* Nb2ReTc (Fm-3m): DFT-r2SCAN magnetization M 0.00 μB/atom
* PdP2 (I-42d): DFT-r2SCAN ρ 5.55 g cm⁻³, decomposition energy ΔE_d (compound minus competing phases) 103 meV/atom, atomization energy per atom 4.02 eV per atom, DOS at the Fermi level 0.09 per eV per atom [lab value: PdP2 (NiP2 type, C2/c): density 5.631 g/cm³ (calculated from the unit cell)]
* HgIn (R-3m): r2SCAN+rVV10 cell volume per atom 24.9 Å^3/atom [lab value: volume 24.34 Å³/atom (diffraction)]
* KIrCdH6 (F-43m): vdW-DF3-opt2 cell volume per atom 10.6 Å^3/atom